Calculated properties

1. Ta$_2$Mn$_{13}$Co$_8$B$_6$ (Fm-3m): DFT-r2SCAN formation enthalpy -0.22 eV per atom
2. hexagonal nickel monoselenide (P6$_3$/mmc): DFT-r2SCAN net magnetic moment μ 0.00 μB/atom
3. TaRe$_4$Al$_4$ (I4/mmm): a learned potential, quasi-harmonic to first order, on a structure that the potential relaxed and DFT didn't orientationally averaged coefficient of linear thermal expansion α at 300 K from a machine-learned interatomic potential 6.2 ×10⁻⁶ K⁻¹, mean linear thermal expansion coefficient from 300 to 1000 K predicted by a machine-learning potential 6.8 ×10⁻⁶ K⁻¹, average Grüneisen parameter at 300 K from a machine-learning potential 1.64, thermal pressure coefficient αK_T at 300 K (MLIP) 4.14 MPa/K, lattice thermal expansion coefficient (1/a)(da/dT) at 300 K with an ML potential 5.3 ×10⁻⁶ K⁻¹, b-axis CTE at 300 K (ML potential) 5.3 ×10⁻⁶ K⁻¹
4. ZnPtO$_3$ (R3c): DFT-HSE06 computed VBM–CBM gap 2.47 eV
5. Ca$_8$MnGe (P4/nmm), wavelength: 555, thickness: 10: DFT-r2SCAN colour coordinate b* 6, chroma C* 7, flat-surface solar absorptance 42 %, daylight transmittance at a film thickness of 10 nm 51 %, photon-energy span of the hyperbolic band 0.00 eV, polarization-dependent reflectance difference (555 nm) 8 points
6. HgAu$_2$O$_4$ (I4$_1$/a): r²SCAN+rVV10 theoretical density 12.03 g/cc, ΔE vs. competing phases -87 meV per atom, cohesion energy 3.16 eV per atom
7. LaWB$_4$ (Pbam): DFT-HSE06 mean free path above which phonons carry half of the heat at 300 K (Boltzmann transport, HSE06) 215.8 nm, fractional four-phonon scattering rate Γ$_4$/Γ$_{tot}$ of heat-carrying phonons at 300 K from the HSE06 Boltzmann transport equation (BTE) 2.3 %
8. GeSi (R-3m), temperature: 300, mass of: Si, mass: 7.0: Boltzmann equation in the hybrid HSE06, with Si's mass set to 7 off-diagonal share of the phonon thermal conductivity at 300 K in an HSE06 BTE calculation with the mass of one atomic species changed 0.11 %, 4ph share of the total scattering rate of heat-carrying phonons at 300 K (HSE06 phonon BTE, mass substitution on one element) 4.5 %, phonon mean free path at 50% cumulative lattice thermal conductivity at 300 K (BTE, HSE06, one element's mass changed) 1536.7 nm, a-axis lattice thermal conductivity at 300 K (BTE, HSE06, atomic mass of one element modified) 122.96 W/m·K, HSE06 phonon thermal conductivity in the b direction at 300 K from Boltzmann transport theory with one element's mass artificially altered 122.96 W/m·K, lattice thermal conductivity along the c axis at 300 K (BTE, HSE06) with the atomic mass of one element altered 115.70 W/m·K
9. PdZnAs (F-43m), (1 0 0) slab: DFT-r2SCAN specific surface energy 0.71 J/m^2
10. K$_3$Au$_2$ (P4$_2$/mnm): DFT-r2SCAN net magnetic moment μ 0.00 μB/atom
11. SrLu$_2$H$_4$O$_2$ (P-3m1): DFT-r2SCAN net magnetic moment μ 0.00 μB/atom
12. Er$_2$HfS$_5$ (C2/m): r²SCAN+rVV10 lattice thermal conductivity along the most conductive direction at 300 K (BTE, r2SCAN) 4.60 W/m·K
13. MgNb$_6$O$_{16}$ (Pm): DFT-r2SCAN net magnetic moment μ 0.00 μB/atom
14. RbBa$_3$O$_2$ (Cmcm), (0 1 0) slab: DFT-r2SCAN WF 2.13 eV
15. YIn$_2$ (I4$_1$/amd): DFT-r2SCAN B$_0$ 59 GPa
16. MgAl$_2$SiO$_6$ (R3): DFT-r2SCAN shear modulus 153 GPa, Young's modulus E 380 GPa
17. K$_{12}$MoO$_6$ (R-3): r²SCAN, for the best-conducting or the mean polarisation ħω_p of the lowest plasmon (most conductive polarisation or polarisation average) 2.30 eV
18. CsScSe$_2$ (R-3m), temperature: 600, doping: 21: a constant relaxation time in r²SCAN n-type Seebeck coefficient S (CRTA, n = 10²¹ cm⁻³, T = 600 K) -91 uV/K, thermopower at 600 K for hole doping of 10²¹ cm⁻³ within the constant scattering time approximation 80 uV/K
19. AcN (actinium mononitride) (P6$_3$mc): DFT-r2SCAN hydrostatic piezoelectric strain constant 12.9 pC/N, algebraically smallest principal piezoelectric strain constant under a polar-axis field -20.2 pC/N, largest shear component of the piezoelectric tensor d$_{ij}$ 57.3 pC/N, maximum thickness-shear mode (TSM) coupling k² 22.6 %
20. Zn(OH)$_2$·H$_2$O (P31c): DFT-r2SCAN (remark: without LO-TO splitting) highest Γ-point phonon frequency 3632 cm^-1
21. CsRbZrTe3 (P21/c), (010) surface: DFT-r2SCAN specific surface energy 0.22 J/m^2
22. CsRb2Ta3O6(BO3)2 (Amm2): DFT-HSE06 computed VBM–CBM gap 4.10 eV
23. LaNpO$_4$ (P4/mmm): r²SCAN+U shear modulus 59 GPa, Young's modulus E 159 GPa
24. K3MoO4 (P21/c), temperature: 300: r²SCAN+U (remark: without scattering by spins) phonon thermal conductivity κ$_{ph}$ in the direction where it is highest, from the Boltzmann equation with r2SCAN+U at 300 K 0.95 W/m·K, κ$_l$,avg (300 K, isotopically pure, BTE, r²SCAN+U) 0.81 W/m·K, a-axis lattice thermal conductivity κ$_{lat}$ at 300 K (r2SCAN+U, phonon BTE) 0.95 W/m·K, b-axis κ$_L$ at 300 K from the phonon BTE with r2SCAN+U 0.83 W/m·K, r²SCAN+U Boltzmann transport lattice thermal conductivity κ$_{lat}$ along [001] at 300 K 0.66 W/m·K
25. VF$_2$ (vanadium difluoride) (Pmn2$_1$): r²SCAN+U cell volume per atom 12.7 Å^3/atom [measured: VF2 (P42/mnm): volume 12.44 Å³/atom (diffraction)]
26. InSiPSe (R3m): HSE06 with spin-orbit coupling where it matters, at 300 K n-type DOS effective mass m$_d$* at the HSE06 level 2.19 m_0
27. HfZr3N4 (P-3m1), (10-10) surface: DFT-r2SCAN WF 3.11 eV
28. VFe$_3$ (Fm-3m), (2 1 0) slab: DFT-r2SCAN specific surface energy 2.73 J/m^2
29. Ge13Te10S3 (R3): r²SCAN+rVV10 formation enthalpy -0.06 eV per atom
30. NaAsTeO$_6$ (P321): r²SCAN+rVV10 shear modulus 76 GPa, Young's modulus E 193 GPa
31. Ti$_2$Ta$_2$O$_9$ (C2/m): DFT-r2SCAN shear modulus 56 GPa
32. Li3Mn3Sn2 (Pn-3m), (110) surface: DFT-r2SCAN WF 3.19 eV